First-principles data

Formula; Space group; Case; Functional; Remark; Result; experimental value
BaSeO3; P21/m; in the unit cell of SrSeO3; DFT (PBEsol); -; "G_VRH 35.67 GPa; VRH-averaged elastic modulus E 94.51 GPa; Poisson's ratio from the Hill-averaged bulk and shear moduli 0.325; longitudinal wave velocity of the polycrystalline aggregate 4.853 km s⁻¹; shear sound speed (polycrystalline) 2.473 km s⁻¹"; -
Cd4Be2S3Se3; P3m1; -; MACE-MPA-0 (machine-learned potential); -; "G_VRH 17.28 GPa; VRH-averaged elastic modulus E 46.94 GPa; second-order elastic constant C11 70.55 GPa; second-order elastic constant C12 45.42 GPa; second-order elastic constant C13 37.90 GPa; second-order elastic constant C33 121.4 GPa"; -
B3As2Sb; Imm2; -; DFT (PBE); -; "G_VRH 107.6 GPa; VRH-averaged elastic modulus E 247.6 GPa; Poisson's ratio from the Hill-averaged bulk and shear moduli 0.151; empirical Vickers hardness estimate 16.24 GPa; longitudinal wave velocity of the polycrystalline aggregate 6.912 km s⁻¹"; -
Ti3C2Cr; P63/mmc; -; PET-OMat-S (machine-learned potential); -; "G_VRH 95.71 GPa; VRH-averaged elastic modulus E 249.9 GPa; second-order elastic constant C11 358.8 GPa; second-order elastic constant C12 136.7 GPa; second-order elastic constant C13 141.5 GPa; second-order elastic constant C33 372.1 GPa"; -
lanthanum scandium iron oxide La2ScFeO6; P-6m2; -; SevenNet-0 (machine-learned potential); not the ground state; "G_VRH 44.31 GPa; VRH-averaged elastic modulus E 120.1 GPa; second-order elastic constant C11 177.8 GPa; second-order elastic constant C12 121.5 GPa; second-order elastic constant C13 110.8 GPa; second-order elastic constant C33 198.5 GPa"; -
MoO3; Pm-3m; on the lattice of ReO3; r2SCAN meta-GGA; -; "G_VRH 126.2 GPa; VRH-averaged elastic modulus E 324.8 GPa; second-order elastic constant C12 60.24 GPa; second-order elastic constant C44 66.52 GPa; shear sound speed (polycrystalline) 5.309 km s⁻¹"; -
ordered In0.5Al0.5P0.5As0.5; Pmm2; -; MACE-MPA-0 (machine-learned potential); -; "G_VRH 31.19 GPa; VRH-averaged elastic modulus E 81.95 GPa"; -
PbSn3SeS3; Imma; -; DFT (PBEsol); -; "G_VRH 31.72 GPa; VRH-averaged elastic modulus E 80.82 GPa; maximum phonon frequency at Γ (simulation cell) 237.2 cm-1; energy relative to the P4/mmm ordering -5.354 meV atom⁻¹; Poisson's ratio from the Hill-averaged bulk and shear moduli 0.274; longitudinal wave velocity of the polycrystalline aggregate 4.064 km s⁻¹"; -
ordered In0.25Ga0.5Al0.25Sb; Cm; -; PET-OMat-S (machine-learned potential); -; "G_VRH 24.15 GPa; VRH-averaged elastic modulus E 60.98 GPa; Poisson's ratio from the Hill-averaged bulk and shear moduli 0.263; empirical Vickers hardness estimate 3.646 GPa; longitudinal wave velocity of the polycrystalline aggregate 3.858 km s⁻¹; shear sound speed (polycrystalline) 2.189 km s⁻¹"; -
Au; Fm-3m; -; SevenNet-0 (machine-learned potential); -; "G_VRH 7.97 GPa; VRH-averaged elastic modulus E 23.44 GPa; second-order elastic constant C11 143.6 GPa; second-order elastic constant C12 130.3 GPa; second-order elastic constant C44 9.00 GPa; Poisson's ratio from the Hill-averaged bulk and shear moduli 0.471"; shear modulus 28.5 GPa (polycrystal, hard-drawn), Young's modulus 78 GPa (isotropic), C11 192.44 GPa (single crystal, 296.5 K), C12 161 GPa, C44 42 GPa (cubic, single crystal, 296.5 K), Poisson's ratio 0.44 (annealed)
gallium phosphide GaP; P63mc; in the unit cell of InP; DFT (PBE); -; "G_VRH 33.11 GPa; VRH-averaged elastic modulus E 62.52 GPa; second-order elastic constant C11 64.41 GPa; second-order elastic constant C12 -2.58 GPa; second-order elastic constant C13 -5.74 GPa; second-order elastic constant C33 68.03 GPa"; unstrained GaP (F-43m): shear modulus 56.5 GPa, Young's modulus 142 GPa
gallium aluminum phosphide GaAl2P3; P3m1; -; DFT (PBEsol); -; "G_VRH 48.00 GPa; VRH-averaged elastic modulus E 121.5 GPa; second-order elastic constant C11 159.3 GPa; second-order elastic constant C12 54.45 GPa; second-order elastic constant C13 44.84 GPa"; -
CrWCN; P3m1; -; SevenNet-l3i5 (machine-learned potential); -; "G_VRH 124.5 GPa; VRH-averaged elastic modulus E 337.1 GPa; second-order elastic constant C11 738.1 GPa; second-order elastic constant C12 423.6 GPa; second-order elastic constant C13 126.8 GPa; second-order elastic constant C33 690.7 GPa"; -
tetragonal perovskite TiPbO3; -; -; DFT (PBE); -; "G_VRH 38.34 GPa; VRH-averaged elastic modulus E 95.87 GPa; second-order elastic constant C11 174.8 GPa; second-order elastic constant C12 80.80 GPa; second-order elastic constant C13 47.24 GPa"; Young's modulus 81 GPa (298 K), C11 235 GPa (perovskite, 300 K, Brillouin scattering), C12 97 GPa (perovskite, 300 K, Brillouin scattering), C13 77 GPa (single crystal, Brillouin scattering)
wurtzite ZnTe; P63mc; -; DFT (PBEsol); -; "G_VRH 23.97 GPa; VRH-averaged elastic modulus E 62.12 GPa; second-order elastic constant C11 85.04 GPa; second-order elastic constant C12 37.54 GPa; second-order elastic constant C13 27.46 GPa"; ZnTe (F-43m): shear modulus 23.5 GPa, Young's modulus 61.1 GPa
ordered Ga0.5Al0.5P; Pmn21; -; r2SCAN+D4; -; "G_VRH 54.74 GPa; VRH-averaged elastic modulus E 136.9 GPa; Poisson's ratio from the Hill-averaged bulk and shear moduli 0.250; empirical Vickers hardness estimate 8.266 GPa; longitudinal wave velocity of the polycrystalline aggregate 7.101 km s⁻¹"; -
Cd6SSe2Te3; Cm; -; PET-OMAD-S (machine-learned potential); -; "G_VRH 13.72 GPa; VRH-averaged elastic modulus E 37.42 GPa"; -
CuAu-I ordered In0.5Ga0.5As; P-4m2; -; r2SCAN meta-GGA; -; "G_VRH 36.17 GPa; VRH-averaged elastic modulus E 91.30 GPa; second-order elastic constant C11 118.5 GPa; second-order elastic constant C12 24.53 GPa; second-order elastic constant C13 47.69 GPa"; -
4H-Ge; P63/mmc; -; DFT (PBEsol); -; "G_VRH 44.50 GPa; VRH-averaged elastic modulus E 108.3 GPa; second-order elastic constant C11 127.9 GPa; second-order elastic constant C12 35.01 GPa; second-order elastic constant C13 27.39 GPa; second-order elastic constant C33 138.9 GPa"; Ge (Fd-3m): shear modulus 53 GPa, Young's modulus 130 GPa
yttrium gallium aluminum nitride YGa2AlN4; Pm; -; PET-OMat-S (machine-learned potential); -; "G_VRH 66.15 GPa; VRH-averaged elastic modulus E 172.2 GPa"; -
InGa3As4; P3m1; -; r2SCAN meta-GGA; -; "G_VRH 40.27 GPa; VRH-averaged elastic modulus E 100.6 GPa; second-order elastic constant C11 124.0 GPa; second-order elastic constant C12 42.59 GPa; second-order elastic constant C13 29.27 GPa"; -
TiPbO2Te; P4/mmm; -; SevenNet-0 (machine-learned potential); -; "G_VRH 29.61 GPa; VRH-averaged elastic modulus E 79.84 GPa; second-order elastic constant C11 208.4 GPa; second-order elastic constant C12 140.9 GPa; second-order elastic constant C13 19.87 GPa; second-order elastic constant C33 109.4 GPa"; -
Ga4AsSb3; P-43m; -; DFT (PBEsol); -; "G_VRH 32.72 GPa; VRH-averaged elastic modulus E 81.89 GPa; second-order elastic constant C11 85.88 GPa; second-order elastic constant C12 39.45 GPa; second-order elastic constant C44 41.17 GPa"; -
ordered NiGe0.5Si0.5; P21/c; -; MACE-MPA-0 (machine-learned potential); -; "G_VRH 63.47 GPa; VRH-averaged elastic modulus E 166.6 GPa; Poisson's ratio from the Hill-averaged bulk and shear moduli 0.312; longitudinal wave velocity of the polycrystalline aggregate 5.752 km s⁻¹; shear sound speed (polycrystalline) 3.006 km s⁻¹; Debye temperature (elastic) 427.0 K"; -